DFT-PBEsol gives RbMg₄As₃ (P4/mmm, no. 123) a computed band gap of 1.00 eV.

PET-OMat-S (machine-learned potential) gives AgInSn (C2/m, no. 12) (remark: doubtful: it relaxed to a cell whose proportions differ from the given one's by over 8%) a bulk modulus of 42 GPa.

MACE-MPA-0 (machine-learned potential) predicts that V₇InN₂ (P4/mmm, no. 123) has a lowest optical phonon at the zone centre (negative if imaginary) of 103.2 cm⁻¹.

DFT-PBEsol predicts that RuTiTaO6 (P42nm) (-0.5% biaxial strain in the (001) plane) has a density of states within about 0.4 eV of the Fermi level of 0.342 states/eV per atom, a spin polarisation near the Fermi level of -47.78 %, a largest spin moment on one atom of 0.738 μB, an energy relative to the unstrained cell of 0.707 meV/atom and a mean in-plane stress, positive in tension of -1.815 GPa.

TASK predicts that C₇H₅As (Pc, no. 7) has a computed band gap of 3.25 eV.

DFT-r2SCAN gives Au₂CuSn₄ (C2/m, no. 12) (under 1.5 GPa) a lattice constant a of 12.70 Å, a lattice constant b of 4.156 Å, a lattice constant c of 7.035 Å, a density of 10.01 g/cm³, a mean distance to the nearest neighbour of 2.682 Å and a shortest distance from Sn to its first shell of neighbours of 2.691 Å.

DFT-PBEsol gives MnPtPdNi5 (P4/mmm) a computed band gap of 0.00 eV.

EV93 predicts that NiCo5Ge3 (P63/mcm) has a net magnetic moment of 0.25 μB/atom.

DFT-HSE06 gives CdScBi (P4/nmm, no. 129) a density of states within about 0.2 eV of the Fermi level of 0.207 states/eV per atom.

DD-RSH-CAM gives Ag₂CuPS₄ (C2, no. 5) a computed band gap of 2.74 eV.

DFT-r2SCAN predicts that TiNb₂TaC₄ (P2/m, no. 10) has a density of 8.754 g/cm³, a mean distance to the nearest neighbour of 2.212 Å, a lattice constant a of 5.439 Å, a lattice constant b of 3.142 Å, a lattice constant c of 5.449 Å and a β of the conventional cell of 109.5 °.

MACE-MPA-0 (machine-learned potential) predicts that LuOH (F4̄3m, no. 216) has a shear modulus (Hill average) of 82.81 GPa, a Young's modulus (Hill average) of 206.6 GPa, an elastic constant C11 of 274.7 GPa, an elastic constant C12 of 67.14 GPa, an elastic constant C44 of 71.17 GPa and a Poisson's ratio (Hill average) of 0.247.

DD-r2SCANH predicts that In3Al3P4As2 (P3m1) (+3% biaxial strain in the (0001) plane) has a computed smallest direct gap of 1.798 eV.

rSCAN gives Hf3Co2Cu2 (I4/mmm) (at 3 GPa) a density of states within about 0.2 eV of the Fermi level of 0.658 states/eV per atom, a spin polarisation near the Fermi level of -24.76 % and a largest spin moment on one atom of 1.312 μB.

DFT-HSE06 gives DyCuOSe (P4/nmm) a largest spin moment on one atom of 4.915 μB.

DFT-r2SCAN gives Ag₂Au₅ (R3̄m, no. 166) a volume of 17.5 Å³/atom.

r2SCAN+rVV10 gives Sc₃Au₂Ag (P4/mmm, no. 123) a volume of 19.4 Å³/atom.

r2SCAN+rVV10 predicts that Sn₂PtSe₆ (C2/m, no. 12) (+2% equibiaxial strain in (001)) has a volume of 25.3 Å³/atom.

DFT (LDA) predicts that CaLaAg₂Pb₂ (P3̄m1, no. 164) has a formation energy of -0.52 eV/atom.

DFT-PBEsol predicts that Ba₄Au₂SbP (P2/m, no. 10) (remark: doubtful) has a mean electron effective mass of 0.22 m_e.

DFT-PBEsol gives hexagonal Ni₃Sn a volume of 12.4 Å³/atom. As measured, it has a volume of 12.89 Å³/atom (diffraction).

DFT (LDA) predicts that Ni₃Bi (I4/mmm, no. 139) has a density of states within about 0.2 eV of the Fermi level of 0.863 states/eV per atom and a mean Fermi velocity of 3.340 10⁵ m/s.

MACE-MPA-0 (machine-learned potential) predicts that Fe₂Pt₅Ni₃ (C2/m, no. 12) has a bulk modulus of 224 GPa.

DFT-PBEsol gives CoNi2Cu3Sn6 (P3m1) a volume of 17.4 Å³/atom.

DFT-HSE06 gives Sc₂S₂Te (Immm, no. 71) (+1.5% equibiaxial strain in (001)) a longest distance from Te to its first shell of neighbours of 2.914 Å and a strain normal to the (001) plane of -1.146 %.

DFT-HSE06 predicts that CdSnCl₆ (R3̄, no. 148) has a computed band gap of 3.29 eV.

DFT (LDA) gives Ge₂S₃H₂ (R3̄, no. 148) (-1.5% equibiaxial strain in (0001)) a computed band gap of 2.32 eV.

DFT-PBEsol gives Ti₄NiAl₅ (P4/mmm, no. 123) a lowest optical phonon at the zone centre (negative if imaginary) of 87.98 cm⁻¹.

DFT-r2SCAN gives magnesium zirconate (P4mm, no. 99) a formation energy of -3.07 eV/atom.

PBEsol+D3(BJ) gives SnSeS (P3m1, no. 156) a computed band gap of 0.47 eV. As measured, SnSeS (alloy, P-3m1) has a band gap of 1.59 eV (nanostructure, diffuse reflectance).

GFN1-xTB (tight binding) predicts that BeTe (F-43m) (-0.8% biaxial strain in the (111) plane) has an energy relative to the unstrained cell of 1.806 meV/atom and a mean in-plane stress, positive in tension of -1.727 GPa.

DFT-PBEsol gives LaAlSe₃ (R3̄c, no. 167) a volume of 23.3 Å³/atom.